Computed values

sodium metaborate in No. 167 by HSE06 => cell volume per atom 11.0 A^3/atom [lab value: volume 11.08 Å³/atom (diffraction)]